Simulation summary

Formula & Symmetry & Method & Magnetic moment per atom [Bohr magnetons per atom] & experiment \\
\hline
thallium silver uranium selenide Tl2Ag2USe4 & C2/m & r2SCAN+rVV10 & 0.00 & - \\
GdLu3S6 & P21/m & r2SCAN & 0.70 & - \\
cesium bismuth protactinium selenide Cs3Bi3PaSe8 & R-3m & r2SCAN+rVV10 & 0.00 & - \\
silver zinc nickel fluoride AgZnNiF6 & C2/c & r2SCAN+U & 0.11 & - \\
double perovskite LiLa2IrO6 & - & r2SCAN & 0.00 & - \\
V6Rh5Ir & C2/m & r2SCAN & 0.14 & - \\
intermetallic V2FeNi9 & P4/mmm & r2SCAN & 0.51 & - \\
copper magnesium oxide CuMg3O4 & Cmmm & r2SCAN & 0.00 & - \\
manganese selenide MnSe & Amm2 & r2SCAN & 0.00 & - \\
intermetallic FePt & Cm & r2SCAN & 1.76 & FePt (P4/mmm): saturation moment per atom = 1.7 μB (magnetization) \\
intermetallic Co3Ni4Pt2 & C2/m & r2SCAN & 1.07 & - \\
Na2ThPuSe4 & P2/m & r2SCAN+rVV10 & 0.00 & - \\
cerium silver antimonide CeAgSb2 & P4/nmm & r2SCAN+rVV10 & 0.00 & saturation moment per atom = 0.1 μB (tetragonal ZrCuSi2 type, single crystal, 2 K, SQUID magnetometry) \\
thallium copper palladium chloride TlCu2PdCl8 & P-1 & r2SCAN+rVV10 & 0.00 & - \\
Rb2TlTcI8 & P2/m & r2SCAN+rVV10 & 0.00 & - \\
nickel gallium oxide Ni2GaO4 & Fd-3m & r2SCAN+U & 0.43 & - \\